Task: estimate the PET-MAD-S 1.6 (machine-learned potential) result for B19 TiPd (Pmma) (+4.5% uniaxial strain along [010], other dimensions held) (remark: without LO-TO splitting).
Answer: highest zone-center phonon frequency 221 cm⁻¹

Q: What does PBEsol give for ZnIn2Se4 (I-4) (+2% biaxial strain in the (001) plane) (remark: without LO-TO splitting)?
A: The highest zone-center phonon frequency is 208 cm⁻¹.

Q: What does PET-MAD-S 1.6 (machine-learned potential) give for calcio-olivine (Ca2SiO4)?
A: The volume is 13.7 Å³ per atom.
Measurements on it find a volume of 13.81 Å³/atom (diffraction).

Q: What does r²SCAN give for ZrTaNb4N6 (C2/m)?
A: The lattice constant a is 16.30 Å, the lattice constant b is 3.132 Å, the lattice constant c is 5.435 Å, the density is 9.172 g/cm³, the mean distance to the nearest neighbour is 2.196 Å and the β of the conventional cell is 108.3 °.

Q: What does PBE give for Ag2BiSb (P-6m2)?
A: The formation energy is 0.08 eV per atom.

Task: estimate the PET-OMAD-S (machine-learned potential) result for InGa5NAs5 (P3m1).
Answer: shear modulus (Hill average) 21.32 GPa, Young's modulus (Hill average) 57.91 GPa, elastic constant C11 89.93 GPa, elastic constant C12 69.25 GPa, elastic constant C13 38.02 GPa and elastic constant C33 141.8 GPa

Q: What does HSE03 give for GeSiO4 (P2) (on the lattice of SnSiO4)?
A: The calculated smallest direct gap is 5.216 eV.

Task: estimate the PBE result for Li2Co3NbO8 (R-3m) (-3% uniaxial strain along [1-100], other dimensions held).
Answer: energy relative to the unstrained cell 7.262 meV/atom and uniaxial stress, positive in tension -7.451 GPa

Task: estimate the LDA result for TiVW2N2 (C222_1) (-3% biaxial strain in the (001) plane, other dimensions held).
Answer: calculated band gap 0.00 eV

Task: estimate the rigid-ion Morse (force field) result for BaTiO3 (C222_1) (+2.4% biaxial strain in the (001) plane, other dimensions held) (remark: doubtful).
Answer: energy relative to the unstrained cell 15.55 meV/atom and mean in-plane stress, positive in tension 7.364 GPa

Task: estimate the PBE+D3(BJ) result for Zn3SSeTe (P3m1) (-0.75% biaxial strain in the (0001) plane).
Answer: mean electron effective mass 0.11 electron masses

Task: estimate the PET-OMat-S+D3(BJ) (machine-learned potential) result for MoSSe (P6_3mc) (+1.6% uniaxial strain along [1-100], other dimensions held) (remark: without LO-TO splitting).
Answer: highest zone-center phonon frequency 436 cm⁻¹
As measured, MoSSe (Janus 2H-type monolayer, P3m1) has a highest zone-centre phonon of 444 cm⁻¹ (monolayer, 10 K, Raman).

Q: What does HSE06 give for Ge2TiZrO6 (P4/mmm)?
A: The calculated smallest direct gap is 2.674 eV.

Task: estimate the PBE result for HfZrNb2O8 (P-4m2) (+2% biaxial strain in the (001) plane, other dimensions held) (remark: doubtful: the average over energy may be far from the value at the Fermi level itself, and can even change the other way).
Answer: density of states within about 0.4 eV of the Fermi level 0.505 states/eV per atom

Task: estimate the PET-OMat-S (machine-learned potential) result for LuPtGa2 (P4/mmm).
Answer: volume 18.1 Å³ per atom

Q: What does rev-vdW-DF2 give for a sheet of SnGePCl (+0.75% biaxial strain in its plane)?
A: The electron affinity is 4.67 eV.